Experimentally, unstrained SiO2 (P6222) has a volume of 13.23 Å³/atom (diffraction). With non-SCC DFTB (tight binding), we obtain for silicon dioxide (space group P6222) ((10-10) biaxial strain, ε = +1.2%) a V/N of 13.2 Å³/atom.
With MACE-MPA-0 (machine-learned potential), we obtain for Pt6NiSi (space group P4/mmm) a V/N of 14.7 Å³/atom.
Calculations on ordered In0.25Ga0.25Al0.5N (space group P3m1) with rSCAN yield a V/N of 11.9 Å³/atom.
With DFT-PBEsol, we obtain for Fe2PtCo (space group Pmmm) a V/N of 12.2 Å³/atom.